Task: estimate the r²SCAN result for tetragonal ScTaO4 (No. 115).
Answer: calculated smallest direct gap 3.370 eV

Task: estimate the HSEsol result for cubic SrZrO3 (No. 221).
Answer: calculated smallest direct gap 5.226 eV

Task: estimate the HSE06+D4 result for monoclinic In2Ga2P3As (No. 8) (on the lattice of In2Ga2P3Sb).
Answer: calculated smallest direct gap 1.079 eV

Q: What does LDA give for trigonal ordered Sn0.5Si0.5C (No. 156)?
A: The calculated smallest direct gap is 2.097 eV.

Experiment gives YN (Fm-3m) a smallest direct gap of 1.45 eV (powder, optical absorption edge).
Task: estimate the GGA-PBEsol result for hexagonal YN (No. 194) (started as P63/mmc).
Answer: calculated smallest direct gap 0.910 eV

Task: estimate the HSE06@PBE result for monoclinic As2Sb2SeTe5 (No. 6) (remark: doubtful: the k-points may have missed a band edge, or a crossing of bands).
Answer: calculated smallest direct gap 0.389 eV

Task: estimate the GGA-PBEsol result for YSc6InN8 (C2/m).
Answer: calculated smallest direct gap 0.299 eV

Measurements on unstrained HfO2 (monoclinic, P21/c) find a smallest direct gap of 5.61 eV (powder, 300 K, diffuse reflectance).
Task: estimate the PBE0@PBE result for tetragonal HfO2 (No. 137) (-2% uniaxial strain along [001]).
Answer: calculated smallest direct gap 7.127 eV

Task: estimate the HSE06@PBE result for Na2Ag2SeTe (P4mm).
Answer: calculated smallest direct gap 0.948 eV

Q: What does GW (G0W0 from PBE) give for tetragonal LiLaV2O7 (No. 119)?
A: The calculated smallest direct gap is 1.906 eV.

Q: What does PBE0 give for rhombohedral Mg2AsBr (No. 160)?
A: The calculated smallest direct gap is 1.494 eV.

Q: What does PBEsol+U give for cubic ordered Mg0.75Zn0.25O (No. 221) (+2% biaxial strain in the (001) plane)?
A: The calculated smallest direct gap is 2.911 eV.

Q: What does HSE06@PBE give for a 2D sheet of YCl3 (-1.5% biaxial strain in its plane)?
A: The calculated smallest direct gap is 6.645 eV.

Task: estimate the HSE06@PBE result for a sheet of Al2SeS (on the lattice of Ga2SeS).
Answer: calculated smallest direct gap 3.533 eV

In the lab, unstrained PbCl2 (orthorhombic, Pnma) shows a band gap of 4.88 eV (298 K).
Task: estimate the HSE06@PBE result for tetragonal PbCl2 (No. 136) (on the lattice of CaCl2).
Answer: calculated smallest direct gap 3.385 eV

Q: What does HSE give for trigonal Cu2GaAlO4 (No. 164)?
A: The calculated smallest direct gap is 4.064 eV.

Task: estimate the RPBE+U result for orthorhombic MnSeO4 (No. 63) (spins alternating (001) planes).
Answer: calculated smallest direct gap 2.678 eV

Experimentally, SiC (cubic, F-43m) at ambient pressure has a smallest direct gap of 6.0 eV (300 K).
Q: What does PBE0@PBE give for 3C-SiC (at 10 GPa)?
A: The calculated smallest direct gap is 6.455 eV.

Task: estimate the HSE result for orthorhombic ordered W0.5Mo0.5O3 (No. 38) (+2.25% shear strain between [010] and [001]).
Answer: calculated smallest direct gap 2.680 eV

Task: estimate the GW (G0W0 from PBEsol) result for rhombohedral Ge2SnTiO6 (No. 160).
Answer: calculated smallest direct gap 3.457 eV

Task: estimate the GW (G0W0 from PBE) result for rhombohedral YAlO3 (No. 167).
Answer: calculated smallest direct gap 7.196 eV

In experiments on unstrained SnO2 (P42/mnm), the band gap is 3.6 eV (bulk).
Task: estimate the HSE06@PBE result for cassiterite (SnO2) (+2% biaxial strain in the (001) plane, other dimensions held).
Answer: calculated smallest direct gap 1.988 eV

Q: What does PBE0 give for monoclinic LaYTa2O8 (No. 3)?
A: The calculated smallest direct gap is 6.498 eV.

Task: estimate the GGA-PBE result for a 2D sheet of ZrPtS4 (-1% uniaxial strain in its plane, at right angles to a shortest lattice vector).
Answer: calculated smallest direct gap 1.034 eV

Task: estimate the r²SCAN result for tetragonal Al3As2Sb (No. 119) (-1.5% uniaxial strain along [001]).
Answer: calculated smallest direct gap 1.625 eV

When ZnS (2H, P63mc) at ambient pressure is measured, the band gap is 3.91 eV (2 K, gap at Gamma).
Task: estimate the PBE+D3(BJ) result for hexagonal ZnS (No. 186) (at 12 GPa, started as wurtzite).
Answer: calculated smallest direct gap 2.817 eV

Task: estimate the GGA-PBEsol result for tetragonal SrZnAsF (No. 129).
Answer: calculated smallest direct gap 0.680 eV

Q: What does GGA-PBEsol give for Zn6WTeN8 (Pm) (-1.2% uniaxial strain along [001])?
A: The calculated smallest direct gap is 1.380 eV.

In experiments on unstrained Ta2O5 (Amm2), the band gap is 4.0 eV (powder, diffuse reflectance).
Task: estimate the HSE06@PBE result for orthorhombic Ta2O5 (No. 59) (+2.4% biaxial strain in the (001) plane).
Answer: calculated smallest direct gap 4.553 eV

Q: What does PBE0@PBE give for trigonal GeBiSb3Te7 (No. 156) (+1.5% biaxial strain in the (0001) plane) (remark: doubtful: the step to a band edge, which was taken from another method's bands, may not hold here)?
A: The calculated smallest direct gap is 0.988 eV.

Task: estimate the LDA result for orthorhombic Al3PAs2 (No. 44) (+2% uniaxial strain along [010], other dimensions held).
Answer: calculated smallest direct gap 1.519 eV

Q: What does PW91 give for orthorhombic Pb3CdS4 (No. 47) (+2% biaxial strain in the (001) plane, other dimensions held)?
A: The calculated smallest direct gap is 0.396 eV.